First-principles data

InP, -0.75% uniaxial strain along [001] by PET-MAD-S 1.6 (machine-learned potential) => cell volume per atom 25.7 Å³/atom; vs measured: unstrained InP (F-43m): volume 25.41 Å³/atom (diffraction)